Simulation summary

compound	symmetry	case	expt.	method	remark	volume [Å³/atom]
intermetallic Ti4Fe	I4/m	-	-	BEEF-vdW	-	15.4
Ag2CdS4 (silver cadmium sulfide)	I41/a	-	-	DFT (PBEsol)	-	19.4
PdPbF6 (palladium lead fluoride)	R-3	-2% (0001) biaxial strain	-	DFT (PBEsol)	doubtful: two programs disagree under PBEsol	15.8
BaLa2HfO6 (barium lanthanum hafnium oxide)	R3	-	-	MACE-MPA-0 (machine-learned potential)	-	17.3
intermetallic Nb11Ru	Immm	-	-	SevenNet-0 (machine-learned potential)	-	17.9
Mn6N (manganese nitride)	P-31m	+0.8% (0001) biaxial strain	-	hybrid DFT (HSE06)	-	9.6
TlGaSSe	P63mc	+2.4% (0001) biaxial strain	-	PET-MAD-S 1.6+D3(BJ) (machine-learned potential)	-	26.7
GaAlN2 (gallium aluminum nitride)	P3m1	-	-	PET-MAD-S 1.6+D3(BJ) (machine-learned potential)	-	10.8
Sc2RuIn	P4/mmm	at 1.5 GPa	Sc2RuIn (P4/mmm) at ambient pressure: volume 19.23 Å³/atom (293 K, diffraction)	SCAN	-	18.9
PtSe2O8	C2/m	-	-	MACE-MPA-0+D3(BJ) (machine-learned potential)	-	15.9
HfThCl8 (hafnium thorium chloride)	I-4m2	+0.5% (110) biaxial strain	-	PET-OMat-S (machine-learned potential)	-	26.1
InAl3Se4	P63mc	at 3 GPa	-	DFT (LDA)	-	23.1
VF4 (vanadium fluoride)	P21/c	-	volume 12.83 Å³/atom (diffraction)	vdW-DF2	-	13.1
HgCdSSe	P63mc	-	-	hybrid DFT (HSE06)	-	27.4
SrPbCu2Sb2 (strontium lead copper antimonide)	P-3m1	-	-	hybrid DFT (HSE06)	-	25.6
intermetallic TiIrRhIn	I-4m2	-	-	rSCAN	-	15.6
CaCu2Ag2	I4/mmm	-	-	DFT (PBEsol)	-	18.1
Y4SnN2S	P-6m2	-	-	PET-MAD-S 1.6 (machine-learned potential)	-	19.3
Cu2GeTe3	Imm2	-	-	PET-MAD-S 1.6 (machine-learned potential)	-	26.9
intermetallic TiRh5	Cmmm	-1% uniaxial strain parallel to [001]	-	DFT (LDA)	-	13.4
intermetallic MnFe2Ga3	Cmmm	-	-	HSE03	doubtful	16.9
In2HfBr2I4	C2/m	-	-	TM	-	35.5
HfTiN2S	I4mm	+1% (001) biaxial strain	-	DFT (PBEsol)	-	18.2
Cs2TiCl6	P-3m1	-	Cs2TiCl6 (Fm-3m): volume 29.64 Å³/atom (diffraction)	DFT (r2SCAN)	-	29.9